First-principles data

Calculations on cubic Ti4P3 [I-43d] with r²SCAN yield a magnetization M of 0.00 μ_B/atom.
Calculations on orthorhombic ordered Mg0.5Cd0.5Se [Pna21] with r²SCAN+rVV10 yield a magnetization M of 0.00 μ_B/atom.
Calculations on tetragonal SnZn2GeSb4 [I-4] with HSE yield a magnetization M of 0.00 μ_B/atom.
Calculations on allabogdanite (Fe2P) with r²SCAN yield a magnetization M of 1.02 μ_B/atom. When Fe2P (hexagonal Fe2P type, P-62m) is measured, the saturation moment per atom is 0.9567 μB (magnetisation).
With r²SCAN, we obtain for cementite-type Co3C a magnetization M of 0.98 μ_B/atom.
Calculations on monoclinic Ba5GeTa36O96 [C2] with r²SCAN yield a magnetization M of 0.00 μ_B/atom.
With r²SCAN, we obtain for tetragonal Ga5Cu3Lu2 [P-4m2] a magnetization M of 0.00 μ_B/atom.
With r²SCANh, we obtain for tetragonal InAg16B15Se32 [I-4] a magnetization M of 0.00 μ_B/atom.
Calculations on Pr3Au5In [Amm2] with r²SCAN (remark: 4f moments left out) yield a magnetization M of 0.00 μ_B/atom.
Calculations on orthorhombic Ti3CaO7 [Pnma] with r²SCAN yield a magnetization M of 0.00 μ_B/atom.
Calculations on Sc2PdAl8 [P4/mmm] with DFT-LDA yield a magnetization M of 0.00 μ_B/atom.
Calculations on orthorhombic Tl3Mg3Sc2 [Pmmm] with r²SCAN yield a magnetization M of 0.00 μ_B/atom.